First-principles data

We ran mBJ on Sr<sub>2</sub>ZnMoO<sub>6</sub> (space group Fm-3m) and found that its computed VBM–CBM gap is 2.7 eV. Measurements on Sr2ZnMoO6 (I4/m) find a band gap of 2.7 eV (powder, diffuse reflectance).
When a sheet of Sb2Te3 is calculated with HSE06, the computed VBM–CBM gap is 1.0 eV.
When TiCrCoNiSb2 (space group R3m) (1 + 1 superlattice) is calculated with PBE, the computed VBM–CBM gap is 0.0 eV.
We ran optB86b-vdW on ZnCdHg<sub>2</sub>S<sub>4</sub> (space group P3m1) (2 + 2 superlattice) and found that its computed VBM–CBM gap is 0.3 eV.
When Mg2SnGeO6 (space group Pm) (2 + 2 superlattice) is calculated with PBEsol (remark: doubtful: the gap is so narrow that the bands may be crossed or inverted), the computed VBM–CBM gap is 0.1 eV.
When H<sub>2</sub>CaCdO<sub>2</sub>Cl<sub>2</sub> (space group P3m1) (1 + 1 superlattice) is calculated with r2SCAN, the computed VBM–CBM gap is 3.9 eV.
When MgCdZn2O4 (space group P3m1) (1 + 1 superlattice) is calculated with PBEsol, the computed VBM–CBM gap is 0.4 eV.
When K<sub>2</sub>PtSeS (space group Pmmm) (1 + 1 superlattice) is calculated with HSE06@PBE, the computed VBM–CBM gap is 2.1 eV.
When CuCoNiGe2 (space group Pm) (2 + 2 superlattice) is calculated with r2SCAN, the computed VBM–CBM gap is 0.0 eV.
We ran rev-vdW-DF2 on Mo<sub>4</sub>SeTe<sub>7</sub> (space group Pm) and found that its computed VBM–CBM gap is 0.7 eV.
When Y6AlGaC2 (space group Fm-3m) (1 + 1 superlattice) is calculated with MS2, the computed VBM–CBM gap is 0.0 eV.
We ran PBE+D3(BJ) on an isolated sheet of WSTe (two layers, turned 180°, S over a hollow) and found that its computed VBM–CBM gap is 0.2 eV.
When NaAgO (space group Pmmm) (1 + 1 superlattice) is calculated with PBEsol+D3(BJ), the computed VBM–CBM gap is 0.0 eV.
When an isolated sheet of InGaS<sub>2</sub> (two layers, parallel, S over S) is calculated with HSE06@PBE, the computed VBM–CBM gap is 2.4 eV.
We ran PBE0 on SnGeSi<sub>4</sub> (space group Pmma) (2 + 2 superlattice) and found that its computed VBM–CBM gap is 1.3 eV.
When a sheet of NbS2 (two layers, turned 180°, S over S) is calculated with rev-vdW-DF2, the computed VBM–CBM gap is 0.0 eV.
When an isolated sheet of tantalum disulfide is calculated with LDA, the computed VBM–CBM gap is 0.0 eV.
We ran PBEsol+U on Ba<sub>2</sub>TiSnO<sub>6</sub> (space group P4/mmm) and found that its computed VBM–CBM gap is 1.9 eV.
We ran PBE on Cu4CoNiSn2 (space group C2/m) (2 + 2 superlattice) and found that its computed VBM–CBM gap is 0.0 eV.
When yttrium tantalate (space group P2<sub>1</sub>) is calculated with PBE0@PBE, the computed VBM–CBM gap is 5.7 eV. As measured, YTaO4 (phase not stated) has an optical gap of 5.0 eV (luminescence excitation spectrum).
We ran HSE06@PBE on RbAu3PI (space group P3m1) and found that its computed VBM–CBM gap is 0.5 eV.
We ran GW (G0W0 from PBE) on wurtzite AlAs (space group P63mc) and found that its computed VBM–CBM gap is 2.4 eV. In the lab, AlAs (zincblende, F-43m) shows a band gap of 2.15 eV (300 K, indirect).
When NaLiTaNbO<sub>6</sub> (space group R3) (1 + 1 superlattice) is calculated with HSE06@PBE, the computed VBM–CBM gap is 5.2 eV.
When tetragonal BaTiO3 (space group P4mm) is calculated with HSE06, the computed VBM–CBM gap is 3.2 eV. In experiments on it, the band gap is 3.2 eV (tetragonal).